Computed values

compound; space group; lab value; theory; result
PtTi3; Cmcm, No. 63; PtTi3 (Pm-3n): volume = 15.91 Å³/atom (diffraction); DFT (r2SCAN); average volume per atom 16.9 Å^3/atom
Ni7Zr; P-6m2, No. 187; -; DFT (PBEsol); lowest q = 0 optical phonon frequency ν_opt (minus sign if imaginary) 114.0 cm-1